Fe$_{2}$MnSn in I4mm, no. 107 | r²SCAN | magnetic moment 0.00 μB/atom; vs measured: Fe2MnSn (P63/mmc): saturation moment per atom = 1.468 μB (polycrystal, 10 K)
NaTlTiO3 in C2/c | HSE | calculated band gap 3.86 eV
Hf$_{3}$V$_{2}$Ge$_{3}$ in P6$_{3}$/mcm, no. 193 | r²SCAN | Hf 5d orbital occupancy per atom 3.2 | E$_{F}$-referenced center of mass of the occupied Hf 5d partial DOS -2.45 eV | V 3d orbital occupancy per atom 3.9 | E$_{F}$-referenced center of mass of the occupied V 3d partial DOS -1.79 eV | Ge 4s orbital occupancy per atom 1.3 | E$_{F}$-referenced center of mass of the occupied Ge 4s partial DOS -9.53 eV
α-Pb3V2O8 in C2 | r²SCAN | elastic constant C$_{44}$ 20.9 GPa | elastic constant C$_{55}$ 25.9 GPa | elastic constant C$_{66}$ 21.1 GPa | elastic constant C$_{15}$ 10.0 GPa | elastic constant C$_{25}$ -5.0 GPa | elastic constant C$_{35}$ -20.7 GPa
NbAg$_{2}$Zn$_{3}$ in P4/mmm, no. 123 | r²SCAN | absorption cross section per unit volume of a small sphere in water from 400 to 700 nm 17 μm²/μm³ | absorption cross section per unit volume of a small sphere in water from 700 to 1350 nm 4.8 μm²/μm³
Na$_{2}$SrSnS$_{4}$ in R3c, no. 161 | r²SCAN | modulus of rigidity (G) 16.9 GPa | Young's modulus 42.8 GPa | Poisson's ratio ν 0.27 | mass density 3.21 g cm⁻³ | bulk modulus under hydrostatic loading 30.2 GPa | elastic anisotropy index Aᵁ 0.21; vs measured: density = 3.248 g/cm³ (trigonal, calculated from X-ray cell)
Ca$_{3}$InAl in Cmcm, no. 63 | r²SCAN | unsigned quadrupole coupling constant (QCC) of Al 1.82 MHz | frequency of the uppermost Al NQR line 0.544 MHz
Ca$_{2}$CuAuP$_{2}$ in P$\bar{6}$m2, no. 187 | r²SCAN | absorption cross section per unit volume of a small sphere in water from 400 to 700 nm 10 μm²/μm³ | absorption cross section per unit volume of a small sphere in water from 700 to 1350 nm 1.2 μm²/μm³